| Formula | Space group | Case | observed | Method | Calculated band-gap energy [eV] |
|---|---|---|---|---|---|
| orthorhombic Ag2CaSn2 | Fmmm, #69 | - | - | HSE | 0.00 |
| CaCl2-type platinic oxide | - | -3% uniaxial strain along [001] | PtO2 (P-3m1): band gap 1.8 eV (nanostructure, quoted from Jin et al.) | WC | 0.70 |
| B5P2AsBi2 | C2 | - | - | SCAN+rVV10 | 1.10 |
| tetragonal O2SScY | P4mm, #99 | - | - | LMBJ | 4.31 |